Simulation summary

TbRb<sub>3</sub>Cl<sub>6</sub> (R3, no. 146) by r²SCAN (remark: without LO-TO splitting) → maximum zone-center phonon frequency (no LO-TO splitting) 265 cm^-1
BeTe (beryllium telluride) (F-43m, no. 216) by r²SCAN (remark: without LO-TO splitting) → maximum zone-center phonon frequency (no LO-TO splitting) 455 cm^-1 [observed: BeTe (F-43m): highest zone-centre phonon 461 cm⁻¹ (film, Raman scattering)]
Bi<sub>2</sub>RbF<sub>7</sub> (Pmmn, no. 59) by r²SCAN (remark: without LO-TO splitting) → maximum zone-center phonon frequency (no LO-TO splitting) 439 cm^-1
BeN<sub>3</sub>Cl (Pnma, no. 62) by r²SCAN+rVV10 (remark: without LO-TO splitting) → maximum zone-center phonon frequency (no LO-TO splitting) 2371 cm^-1